First-principles data

| formula | space group | case | experimental value | method | remark | result |
|---|---|---|---|---|---|---|
| chalcopyrite MgP$_{2}$Si | I-42d | uniaxial [001] strain of +1.6% | - | DFT (PBEsol) | - | direction-averaged hole mass m$_{h}$ (harmonic mean) 0.338 m_e; E(ε) − E(0) 0.510 meV per atom; uniaxial stress (+ tensile, − compressive) 0.524 GPa |
| zinc-blende BP | - | - | band gap = 2.1 eV | PBE0 | - | theoretical energy band gap 2.8 eV |
| HfO$_{6}$PbSr$_{2}$ | Pmm2 | - | - | DFT (PBEsol) | doubtful | direction-averaged hole mass m$_{h}$ (harmonic mean) 1.305 m_e |
| Bi2S3 | Pnma | -2% uniaxial strain along [010] | Bi2S3 (Pnma): a = 11.316, b = 3.971, c = 11.178 Å (diffraction, on the paper's own axes); unstrained Bi2S3 (bismuthinite, Pnma): density = 6.78 g/cm³ (natural mineral) | PBE+D3(BJ) | - | lattice constant a 11.21 Å; b-axis lattice constant 3.897 Å; c-axis length 11.02 Å; ρ$_{calc}$ 7.094 g/cc; average nearest-neighbour interatomic distance 2.686 Å; shortest Bi–neighbor distance in the first coordination shell 2.651 Å |
| cubic perovskite BaO$_{3}$Zr | - | - | Poisson's ratio = 0.31, Debye temperature = 544 K (from elastic constants, ultrasonic pulse echo) | DFT (PBE) | - | Poisson's ratio (Voigt–Reuss–Hill average) 0.238; longitudinal acoustic velocity (polycrystalline average) 6.773 km s⁻¹; transverse elastic wave velocity in the polycrystal 3.971 km s⁻¹; Debye temperature Θ$_{D}$ from the average sound velocity 527.5 K |
| C$_{2}$GaTa | P3m1 | - | - | PET-OMAD-S (machine-learned potential) | - | compression modulus 160 GPa |
| Si$_{2}$TaTi | Immm | - | - | MACE-MPA-0 (machine-learned potential) | - | volume 15 Å³/atom |
| Nb$_{2}$S$_{7}$SeW$_{2}$ | P3m1 | uniaxial [1-100] strain of -1.5% | - | PBE+D3(BJ) | - | volume 18 Å³/atom |